DFT-LDA gives trigonal ZrSSe (P3̄m1) a formation enthalpy of -1.54 eV per atom.
DFT (PBEsol) predicts that orthorhombic Ba₂Tl₂O₅ (Ima2) (under biaxial strain of +1.2% in the (001) plane) has a mean atomic volume of 18.1 Å^3/atom. Measurements on unstrained Ba2Tl2O5 (Pnma) find a volume of 18.17 Å³/atom (diffraction).